When the (11-20) surface of InAl2BAs4 (R3m) (3.9 Å film) is calculated with HSE06, the calculated minimum vertical band gap is 2.354 eV. We ran PBEsol on a neutral Sn vacancy defect (Vac_Sn) (next to 3 Si and 1 Sn) in ordered Si0.5Sn0.5 (P2/m) (24-atom host supercell, Sn-rich regime) and found that its E_form is 0.7 eV. We ran HSE06 on Br substituting for Se (Br_Se) (next to 2 Cd and 2 Hg) in ordered Mg0.25Cd0.5Hg0.25Se (Pmm2) (1 in every 16 substituted) and found that its calculated widest gap in the density of states around EF is 1.443 eV and its calculated electronic gap between occupied and empty levels is 0.000 eV. When AuInSn2 (R3m) is calculated with PET-OMAD-S (machine-learned potential) (remark: doubtful: it relaxed to a cell whose proportions differ from the given one's by over 8%), the G_Hill is 6.72 GPa, the Young's modulus (Voigt–Reuss–Hill average) is 19.32 GPa, the C11 is 61.29 GPa, the C12 is 54.21 GPa, the C13 is 45.20 GPa and the C33 is 55.85 GPa. When FeNi5 (Pmmm) is calculated with PBEsol, the B0 is 223 GPa. We ran r2SCAN+D3(BJ)-ATM on the (100) face of CaPd2Zn2 (I4/mmm) (film 6.1 angstroms in thickness) (remark: doubtful) and found that its density of electronic states g(E) within roughly 0.2 eV on either side of the Fermi level is 0.372 states/eV per atom. When In substituting for Nb (In_Nb) in NbRh (P4/mmm) (with 25% indium) is calculated with HSE06, the density of electronic states g(E) within roughly 0.4 eV on either side of the Fermi level is 0.542 states/eV per atom. When ordered Ga0.5Al0.25In0.25Te0.375Se0.125S0.5 (Cm) is calculated with r2SCAN+D3(BJ), the reciprocal of the direction-averaged inverse hole effective mass is 0.294 m_0. When a neutral Se vacancy (site 1 of 8) in TiSnPt2Se8 (P3m1) (36-atom cell, from the pure elements) is calculated with optB88-vdW (remark: doubtful: it includes the strain energy of another functional's geometry), the E_form is 2.1 eV. When Mn3Pt (Pm-3m) is calculated with HSEsol, the density of electronic states g(E) within roughly 0.4 eV on either side of the Fermi level is 0.440 states/eV per atom, the spin polarization near the Fermi level is -45.67 % and the largest atomic spin magnetic moment is 4.316 μB. In the lab, it shows an ordered moment of 3 μB (for Mn, give or take 0.3, at 77 K, by neutron diffraction, on a powder). We ran r²SCAN on a neutral Ca vacancy defect (Vac_Ca) in CaAgF3 (R3c) (30 atoms/cell) and found that its calculated widest gap in the density of states around EF is 2.466 eV and its calculated electronic gap between occupied and empty levels is 0.166 eV. We ran HSE06 on Te substituting for Se (Te_Se) (site 1 of 2) in a sheet of ordered GeS0.25Se0.75 (with 16.7% tellurium) and found that its EA is 3.1 eV. We ran PBEsol on the (110) face of AuAg5 (P4/mmm) (film 8.2 angstroms in thickness) and found that its workfunction is 4.5 eV. We ran vdW-DF2 on LaNiRuGe2 (I-4m2) and found that its density of electronic states g(E) within roughly 0.4 eV on either side of the Fermi level is 0.675 states/eV per atom. We ran PBEsol on O substituting for N (O_N) (site 2 of 2) in TaCrN (P31m) (1 in every 9 substituted) and found that its density of electronic states g(E) within roughly 0.4 eV on either side of the Fermi level is 0.748 states/eV per atom. When hexagonal palladium monotelluride is calculated with PBEsol, the enthalpy of formation is -0.3 eV per atom. When PdTe (P63/mmc) is measured, the formation enthalpy is -9 kcal/mol (298 K).